How well do first-principles methods describe Na4B2O5 (C2/c)?

Volume: calculated: DFT-HSE06 12.97 Å³/atom; MACE-MPA-0 (machine-learned potential) 11.93 Å³/atom; DFT-r2SCAN 11.18 Å³/atom; the RPA on the volume (on PBEsol's orbitals) 11.28 Å³/atom; DFT-PBE 11.81 Å³/atom; PET-MAD-S 1.6 (machine-learned potential) 11.14 Å³/atom | lab: 11.42 Å³/atom (diffraction)